r2SCAN, averaged at 300 K, over all directions run on GeNa2S3 (Aea2, no. 41) finished: mean hole mass = 0.95 mₑ
Boltzmann equation in r2SCAN+rVV10 run on CaCd2Sb2 (P-3m1, no. 164), temperature: 300 finished: mean lattice thermal conductivity at 300 K by the Boltzmann equation in r2SCAN = 2.20 W/(m K), lattice thermal conductivity in its worst direction at 300 K by the Boltzmann equation in r2SCAN = 1.80 W/(m K), ratio of the best direction's lattice thermal conductivity to the worst's at 300 K by the Boltzmann equation in r2SCAN = 1.33, mean width of the phonons, as a share of their frequency, at 300 K by the Boltzmann equation in r2SCAN = 3.64 %, share of the lattice thermal conductivity that is tunnelling between modes at 300 K by the Boltzmann equation in r2SCAN = 6.12 %; vs lab value: thermal conductivity = 1.06 W/(m K) (295 K, less the electrons' part, measured total less a negligible Wiedemann-Franz part)
HSE06 run on N4WZn3 (P-43m, no. 215) finished: volume = 12.2 Å³/atom
r²SCAN run on Zr7NbN8 (Fm-3m) finished: density = 7.37 g/cm³, energy above competing phases = 41 meV/atom, cohesive energy = 7.12 eV/atom, states at Fermi level = 0.34 per eV per atom
r²SCAN run on Y2Pd2O7 (Fd-3m) finished: bulk modulus = 200 GPa
r2SCAN+rVV10 run on Ga2HgSe2Si4 (P6_3/mmc, no. 194) finished: density = 4.76 g/cm³, energy above competing phases = 32 meV/atom, cohesive energy = 3.77 eV/atom
r2SCAN+rVV10 run on Ca2LaN2Na5(0 0 1) slab (Cm, no. 8) finished: surface energy = 0.40 J/m2
r²SCAN run on GeHgRb2 (Cmcm, no. 63) finished: volume = 37.2 Å³/atom